With r2SCAN+U, we obtain for lithium manganese oxide (space group P4_332) a computed bandgap of 0.9 eV. In experiments on LiMn2O4 (Fd-3m), the band gap is 1.2 eV.